Task: estimate the r²SCAN result for orthorhombic CsYHgSe3 (Cmcm).
Answer: V/N 32.0 Å^3/atom
Measurements on it find a volume of 30.65 Å³/atom (153 K, diffraction).

Task: estimate the GGA-PBEsol result for tetragonal K2PtCl6 (P4/mnc).
Answer: V/N 25.5 Å^3/atom
Experiment gives K2PtCl6 (Fm-3m) a volume of 25.77 Å³/atom (295 K, diffraction).

Q: What does PET-MAD-S 1.6 (machine-learned potential) give for Ru9Pt (P-6m2) (at 5 GPa)?
A: The V/N is 13.5 Å^3/atom.

Task: estimate the r²SCAN result for Rb2CaCl2Br2 (I4/mmm).
Answer: V/N 35.3 Å^3/atom

Task: estimate the HSE06 result for monoclinic Ba2GeSe4 (P2_1/m).
Answer: V/N 31.6 Å^3/atom
When it is measured, the volume is 30.72 Å³/atom (diffraction).

Task: estimate the GGA-PBEsol result for monoclinic CoIrGe2 (P2_1) (-0.8% uniaxial strain along [001]).
Answer: V/N 13.4 Å^3/atom

Task: estimate the SevenNet-l3i5+D3(BJ) (machine-learned potential) result for monoclinic C3F3BrN2S3 (P2_1/m) (remark: doubtful: it relaxed to a cell whose proportions differ from the given one's by over 8%).
Answer: V/N 17.1 Å^3/atom

Q: What does MACE-MPA-0 (machine-learned potential) give for orthorhombic ordered In0.5Ga0.5Bi (Fdd2)?
A: The V/N is 35.6 Å^3/atom.

Q: What does EAM (force field) give for ZrPt5Co2 (I4/mmm)?
A: The V/N is 14.9 Å^3/atom.

Task: estimate the r2SCAN+D3(BJ) result for trigonal ordered MoS0.5Se1.5 (P3m1).
Answer: V/N 19.8 Å^3/atom

Task: estimate the HSE06 result for cubic MgZnCo4S8 (F-43m) (-3% biaxial strain in the (111) plane).
Answer: V/N 15.5 Å^3/atom

Q: What does r2SCAN+D3(BJ)-ATM give for N-Nb2O5 (-1.2% biaxial strain in the (001) plane)?
A: The V/N is 13.8 Å^3/atom.
Experimentally, unstrained Nb2O5 (C2/c) has a volume of 11.91 Å³/atom (diffraction).

Task: estimate the rev-vdW-DF2 result for monoclinic Sn2Pt3SSe9 (Cm).
Answer: V/N 22.5 Å^3/atom

Q: What does GGA-PBEsol give for monoclinic Ga2Al4P3As3 (Pm) (-0.5% biaxial strain in the (001) plane)?
A: The V/N is 21.4 Å^3/atom.

Q: What does PET-OMat-S (machine-learned potential) give for monoclinic CrIrZn4 (C2/m) (remark: not the ground state)?
A: The V/N is 14.1 Å^3/atom.

Task: estimate the PET-MAD-S 1.6 (machine-learned potential) result for Al4NP2Sb (Pm).
Answer: V/N 19.3 Å^3/atom